DFT results

GGA-PBE predicts that HfZr2CN2 (Immm) has a DOS near E_F (about ±0.4 eV) of 0.260 states/eV per atom.
r²SCAN predicts that SnPbCs₂I₄Br₂ (Pmmm, no. 47) has a calculated energy band gap of 0.7 eV.
BLYP gives the (11-20) face of ordered PbS₀.₅Se₀.₂₅Te₀.₂₅ (R3m, no. 160) (4.4 Å thin film) (remark: doubtful: it includes the strain energy of another functional's geometry) a surface energy of 0.1 J m⁻².
HSE06@PBE gives a 2D sheet of BiSbI₆ (R3, no. 146) (1 monolayer) a calculated energy band gap of 2.9 eV.
GGA-PBE predicts that the Ni-Au compound NiAu (P4/mmm, no. 123) has a calculated energy band gap of 0.0 eV.
MACE-MPA-0 (machine-learned potential) predicts that Zn substituting for Al in C15 CaAl2 (Fd-3m) (1 in 16) has a substitution energy of 0.0 eV.
r²SCAN gives Cl_Se (site 3 of 6) in ordered PtS₀.₂₅Se₁.₅Te₀.₂₅ (P3m1, no. 156) (1 of 24 replaced) (remark: doubtful: it includes the strain energy of another functional's geometry) a substitution energy of 0.3 eV.
GGA-PBEsol gives the (10-10) face of alpha-LiIO₃ (9.4 Å thin film) a CBM depth below vacuum of 2.9 eV.
GGA-PBEsol gives the (110) face of Fe-Ni compound Fe₃Ni₂ (I4/mmm, no. 139) (7.1 Å thin film) a WF of 4.6 eV.
PBE+rVV10L predicts that a 2D sheet of 3R-ZrCl₂ (R3m, no. 160) (3 monolayers) has a calculated min. direct gap of 1.500 eV.
HSE06@PBE predicts that the (001) face of c-Na₃SbS₄ (14.2 Å thin film) has a calculated min. direct gap of 3.140 eV.
r²SCAN gives neutral N_C in VTiCN (P4/mmm, no. 123) (32 atoms/cell) a mean outward NN displacement Δr around the defect of 0.063 Å and a largest host-atom relaxation distance of 0.112 Å.
r2SCAN+rVV10 gives neutral V_Ga in Hf-Ag-Ga compound HfAgGa₂ (P4/mmm, no. 123) (32 atoms/cell) a DOS near E_F (about ±0.4 eV) of 0.387 states/eV per atom.
PBE+D3(BJ) predicts that Janus SnSSe (P3m1, no. 156) has a calculated energy band gap of 0.8 eV. In the lab, SnSSe (alloy, P-3m1) shows a band gap of 1.59 eV (nanostructure, diffuse reflectance).
r2SCAN+D3(BJ)-ATM gives a sheet of NbMoReS6 (Cm) (2 layers) a hole effective mass m_h* harmonically averaged over directions of 1.569 m_e.
r²SCAN predicts that Sb substituting for Si in SrSiO3 (Pm-3m) (1 in 8) has a total spin magnetic moment of the cell of 0.925 Bohr magnetons and a largest atomic spin magnetic moment of 0.322 Bohr magnetons.
PET-OMat-S (machine-learned potential) gives NiCoPt₆Ge₄Si₄ (Cm, no. 8) a mean atomic volume of 15 Å³/atom.
PET-MAD-S 1.6 (machine-learned potential) gives the lead tin selenide Pb₄SnSe₅ (I4/mmm, no. 139) a wavenumber of the lowest-lying optical phonon at the Brillouin zone centre (negative if imaginary) of -65.72 cm^-1.
SCAN gives Ru2B3 (P63/mmc) a DOS near E_F (about ±0.4 eV) of 0.202 states/eV per atom.
r²SCAN gives the (11-20) face of alpha-GaCuO₂ (5.9 Å thin film) an IP of 4.8 eV.
GGA-PBEsol predicts that the (100) face of ε-SnCu₃ (Pmmn, no. 59) (6.4 Å thin film) has an average distance from each atom to its closest neighbor of 2.610 Å, a vertical distance between the film's topmost and bottommost nuclei of 4.769 Å and a shortest interatomic distance d_min of 2.528 Å.
PBE+D3(BJ) predicts that a 2D sheet of Zn₃BeSi₄C₄S₄ (remark: doubtful) has a WF of 4.0 eV.
GGA-PBEsol gives the (010) face of ordered Ta₀.₅Nb₀.₅B (Amm2, no. 38) (6.5 Å thin film) a surface energy of 4.3 J m⁻².
MACE-MPA-0+D3(BJ) (machine-learned potential) predicts that Li2HfO3 (C2/c) has a mean atomic volume of 10 Å³/atom.